Calculated properties

At the PBEsol level, W2Ni in Fm-3m shows a lowest optical phonon at the zone centre (negative if imaginary) of 130.4 cm⁻¹.

At the SevenNet-l3i5 (machine-learned potential) level, Cs2SeBr3I3 in R3m shows a lowest optical phonon at the zone centre (negative if imaginary) of 14.68 cm⁻¹.

At the PBEsol level, MgZnO2 in Pm (+1.5% shear, axes [001] and [010]) shows a lowest optical phonon at the zone centre (negative if imaginary) of 81.34 cm⁻¹, a mean electronic relative permittivity of 3.876 and a long-wavelength refractive index (mean over directions) of 1.969.

According to PET-MAD-S 1.6+D3(BJ) (machine-learned potential), Ga2AlSb3 in Imm2 (under 6 GPa pressure) has a lowest optical phonon at the zone centre (negative if imaginary) of 48.47 cm⁻¹.

According to r2SCAN, a sheet of BP has a lowest optical phonon at the zone centre (negative if imaginary) of 311.1 cm⁻¹.

At the PBEsol level, Ba2LaVO6 in C2/m shows a lowest optical phonon at the zone centre (negative if imaginary) of 41.92 cm⁻¹.

At the PET-MAD-S 1.6 (machine-learned potential) level, NbZrTi2Si8 in Amm2 shows a lowest optical phonon at the zone centre (negative if imaginary) of 154.2 cm⁻¹.

At the LDA level, a two-dimensional crystal of ScSbSe2Te shows a lowest optical phonon at the zone centre (negative if imaginary) of 53.88 cm⁻¹.

At the PBEsol level, tetragonal Cu2S shows a lowest optical phonon at the zone centre (negative if imaginary) of 53.09 cm⁻¹.

According to LDA+U, zinc-blende ZnO (under biaxial strain of -1% in the (111) plane) has a lowest optical phonon at the zone centre (negative if imaginary) of 432.9 cm⁻¹.

According to PET-OMat-S (machine-learned potential), a two-dimensional crystal of MoS2 (under an in-plane biaxial strain of +1.2%) has a lowest optical phonon at the zone centre (negative if imaginary) of 269.9 cm⁻¹.

According to PBE, low cristobalite (SiO2) has a lowest optical phonon at the zone centre (negative if imaginary) of 33.90 cm⁻¹.

According to SevenNet-0 (machine-learned potential), Li3AsO4 in I4/mmm has a lowest optical phonon at the zone centre (negative if imaginary) of -276.4 cm⁻¹.

According to MACE-MPA-0 (machine-learned potential), Sr2TiRuO6 in P4/mmm (constrained to the Ba2TiRuO6 lattice) has a lowest optical phonon at the zone centre (negative if imaginary) of -182.4 cm⁻¹.

According to PET-OMat-S (machine-learned potential), 4H-SiC in P6_3mc (+1.5% biaxial (0001) strain at constant perpendicular cell length) has a lowest optical phonon at the zone centre (negative if imaginary) of 191.9 cm⁻¹.

At the PET-MAD-S 1.6 (machine-learned potential) level, InBeAs in P63/mmc shows a lowest optical phonon at the zone centre (negative if imaginary) of -28.84 cm⁻¹.

At the PBEsol level, YAlO3 in R-3c (+2.25% shear, axes [0001] and [1-100]) shows a lowest optical phonon at the zone centre (negative if imaginary) of -35.81 cm⁻¹, a mean electronic relative permittivity of 4.279 and a long-wavelength refractive index (mean over directions) of 2.068. When unstrained YAlO3 (orthorhombic distorted perovskite (Pbnm), Pnma) is measured, the electronic permittivity is 3.625 (single crystal, along b, 300 K, spectroscopic ellipsometry). When unstrained YAlO3 (orthorhombic, Pnma) is measured, the refractive index is 1.938 (single crystal, at 589 nm, birefringent).

At the PET-OMat-S (machine-learned potential) level, a two-dimensional crystal of Sb2SeTe2 (under an in-plane biaxial strain of -0.5%) shows a lowest optical phonon at the zone centre (negative if imaginary) of 47.04 cm⁻¹.

At the LDA level, YSiGeNbO8 in I-4m2 shows a lowest optical phonon at the zone centre (negative if imaginary) of 87.44 cm⁻¹.

At the MACE-MPA-0+D3(BJ) (machine-learned potential) level, L12 Pd3Sn in Pm-3m (+1% axial strain in the [111] direction) shows a lowest optical phonon at the zone centre (negative if imaginary) of 113.3 cm⁻¹.

At the MACE-MPA-0 (machine-learned potential) level, WMoO6 in P4mm (+1.6% axial strain along [100] at fixed cross-section) shows a lowest optical phonon at the zone centre (negative if imaginary) of -158.0 cm⁻¹.

At the PBE level, InAlN2 in P3m1 shows a lowest optical phonon at the zone centre (negative if imaginary) of 144.3 cm⁻¹.

According to LDA, tetragonal BaTiO3 in P4mm (+3% biaxial strain in the (110) plane) has a lowest optical phonon at the zone centre (negative if imaginary) of -141.4 cm⁻¹.

According to SevenNet-0 (machine-learned potential), a two-dimensional crystal of VSe2 (under an in-plane biaxial strain of +2%) has a lowest optical phonon at the zone centre (negative if imaginary) of 109.2 cm⁻¹.

At the PBE level, a two-dimensional crystal of MoSSe shows a lowest optical phonon at the zone centre (negative if imaginary) of 148.2 cm⁻¹.

At the PET-OMAD-S+D3(BJ) (machine-learned potential) level, LuTaO4 in P-4m2 (at 15 GPa) (remark: doubtful) shows a lowest optical phonon at the zone centre (negative if imaginary) of 107.5 cm⁻¹.

At the SevenNet-l3i5 (machine-learned potential) level, PbZnS2 in R-3m shows a lowest optical phonon at the zone centre (negative if imaginary) of -88.18 cm⁻¹.

At the GFN1-xTB (tight binding) level, β-Si3N4 (-1% axial strain in the [1-100] direction) shows a lowest optical phonon at the zone centre (negative if imaginary) of 143.5 cm⁻¹.

According to PBE, InGaSb2 in P3m1 (under biaxial strain of +2% in the (0001) plane) has a lowest optical phonon at the zone centre (negative if imaginary) of 34.19 cm⁻¹.

At the GFN1-xTB (tight binding) level, GeC11 in P-6m2 shows a lowest optical phonon at the zone centre (negative if imaginary) of -934.4 cm⁻¹.

According to PET-OMat-S (machine-learned potential), Pt2NiZn in C2/m has a lowest optical phonon at the zone centre (negative if imaginary) of 103.1 cm⁻¹.

At the PET-OMAD-S (machine-learned potential) level, Sn3GeSi3 in Cm shows a lowest optical phonon at the zone centre (negative if imaginary) of 28.14 cm⁻¹.